First-principles data

Q: What does MS2 give for monoclinic PbCrO₄?
A: The lattice constant a is 6.765 Å, the lattice constant b is 7.434 Å, the lattice constant c is 8.704 Å and the cell angle β is 126.84 degrees.
In the lab, it shows b = 7.434 Å (290 K, time-of-flight neutron powder diffraction, on the paper's own axes).

Task: estimate the revTPSS result for Ag₂WO₄ in No. 34.
Answer: theoretical least direct gap 1.71 eV
In the lab, it shows an optical gap of 3.22 eV (at an unstated temperature, on a commercial sample).

Task: estimate the LDA result for kamiokite (Fe₂Mo₃O₈).
Answer: volume 10.4 Å³ per atom
In experiments on it, the volume is 11.20 Å³/atom (diffraction).

Task: estimate the B3LYP result for B1 LaSb.
Answer: lattice constant a 6.636 Å
When LaSb (Fm-3m) is measured, a = 6.488 Å (NaCl type).

Task: estimate the HSE06 result for orthorhombic perovskite NdGaO₃.
Answer: Debye temperature 507 K
Experimentally, NdGaO3 (Pnma) has a Debye temperature of 514.2 K (77 K, from elastic constants, ultrasonic elastic constants).

Q: What does RPBE give for huntite-type GdFe₃(BO₃)₄?
A: The lattice constant a is 9.712 Å and the lattice constant c is 7.814 Å.
In the lab, it shows a = 9.52, c = 7.544 Å (297 K, diffraction).

Task: estimate the r2SCAN0 result for α-BiB3O6 in C2.
Answer: elastic constant C33 140 GPa, elastic constant C44 14.9 GPa and elastic constant C66 76.9 GPa

Q: What does r2SCANh give for strontium hexaferrite (SrFe₁₂O₁₉)?
A: The theoretical band gap is 2.16 eV.
In the lab, it shows a smallest direct gap of 1.7 eV.

Q: What does r2SCAN+rVV10 with independent particles and HSE06's gap, where absorption reaches 1 per μm give for K2ZnSn2Se6 in P4/ncc (on the r2SCAN+rVV10 structure) (remark: by direct transitions alone, 0.21 eV above the indirect gap)?
A: The theoretical optical gap is 2.70 eV.
As measured, K2ZnSn2Se6 (tetragonal) has a band gap of 1.71 eV.

Q: What does r2SCAN, at 300 K with vibrations give for bcc V?
A: The volume is 13.4 Å³ per atom.
Experimentally, it has a volume of 13.86 Å³/atom (diffraction).

Q: What does r2SCAN+D3 give for brownmillerite-type Sr₂Co₂O₅ in No. 46?
A: The bulk modulus is 112 GPa.

Task: estimate the optB86b-vdW result for Fe₂As in No. 129.
Answer: volume 12.5 Å³ per atom
Measurements on Fe2As (P4/nmm) find a volume of 13.10 Å³/atom (diffraction).

Task: estimate the HSE06, Reuss's bound, as under hydrostatic pressure result for CuMnO2 in C2/m.
Answer: bulk modulus 102 GPa
When it is measured, the bulk modulus is 116 GPa (monoclinic distorted delafossite, powder, synchrotron XRD in diamond anvil cell).

Q: What does revPBE+D3 give for KVO₃ in No. 57?
A: The volume is 16.1 Å³ per atom.
Experimentally, it has a volume of 15.87 Å³/atom (diffraction).

Task: estimate the HSEsol result for GdAgGe in No. 189 (remark: in its own antiferromagnetic order).
Answer: net magnetic moment 0.00 μB per atom

Q: What does r2SCAN0 give for CuFeSe₂ in No. 111 (remark: in its own antiferromagnetic order)?
A: The net magnetic moment is 0.00 μB per atom.

Q: What does r2SCAN+rVV10 give for Be₄B in No. 129?
A: The cohesive energy is 4.38 eV per atom.

Q: What does rev-vdW-DF2 give for MnWO₄ in No. 13?
A: The spin moment of Mn is 3.89 μB.
Experimentally, it has an ordered moment of 4.42 μB (for Mn).

Q: What does revTPSS give for TbIG (Tb₃Fe₅O₁₂)?
A: The elastic constant C33 is 252 GPa, the elastic constant C44 is 66.5 GPa and the elastic constant C66 is 66.5 GPa.

Task: estimate the B3LYP result for wolframite-type MgWO₄ in No. 13 (remark: without LO-TO splitting).
Answer: highest zone-center phonon frequency 919 cm⁻¹
Experimentally, it has a highest zone-centre phonon of 916.8 cm⁻¹ (wolframite, single crystal, Raman scattering).

Q: What does MS2 give for Ba₄Ge₃S₉Cl₂ in No. 173?
A: The formation energy is -1.54 eV per atom.

Task: estimate the r2SCANh result for Bi₂O₂Se in No. 139.
Answer: lattice constant a 3.880 Å and lattice constant c 12.248 Å
Measurements on Bi2O2Se (I4/mmm) find a = 3.88, c = 12.16 Å (tetragonal layered).

Q: What does PBEsol give for CsDyCdSe₃ in No. 63?
A: The volume is 30.5 Å³ per atom.
In the lab, it shows a volume of 31.00 Å³/atom (153 K, diffraction).

Task: estimate the LDA result for sulvanite-type Cu₃NbS₄.
Answer: formation energy -0.62 eV per atom

Task: estimate the r2SCAN+D4 result for calcite-type GaBO₃ in No. 167.
Answer: lattice constant a 4.564 Å and lattice constant c 14.143 Å
As measured, it has a = 4.571, c = 14.192 Å (single crystal, 293 K, single-crystal X-ray diffraction).

Q: What does PBE give for Heusler Ni₂ZrAl?
A: The volume is 14.4 Å³ per atom.

Task: estimate the LDA result for karrooite (MgTi2O5) in Cmcm.
Answer: elastic constant C33 276 GPa, elastic constant C44 84.1 GPa and elastic constant C66 52.2 GPa

Q: What does revPBE give for wolframite InTaO₄ in No. 13?
A: The elastic constant C33 is 272 GPa, the elastic constant C44 is 70.7 GPa and the elastic constant C66 is 54.3 GPa.

Q: What does revPBE+D3 give for layered LiCoO₂ in No. 166?
A: The highest phonon at Γ with LO-TO splitting is 642 cm⁻¹.

Task: estimate the r2SCAN result for CeSi in Pnma.
Answer: cohesive energy 5.06 eV per atom

Task: estimate the RPBE result for W.
Answer: longitudinal speed of sound 5.13 km/s, transverse speed of sound 2.81 km/s and Debye temperature 367 K
Measurements on it find a longitudinal speed of sound of 5180 m/s (298 K, annealed), a transverse speed of sound of 2.89 km/s (298 K, annealed) and a Debye temperature of 400 K (bcc).

Q: What does optB88-vdW give for SbSeI in No. 62?
A: The lattice constant a is 8.837 Å, the lattice constant b is 4.176 Å and the lattice constant c is 10.653 Å.
Measurements on it find a = 8.708, b = 4.131, c = 10.422 Å (on the paper's own axes).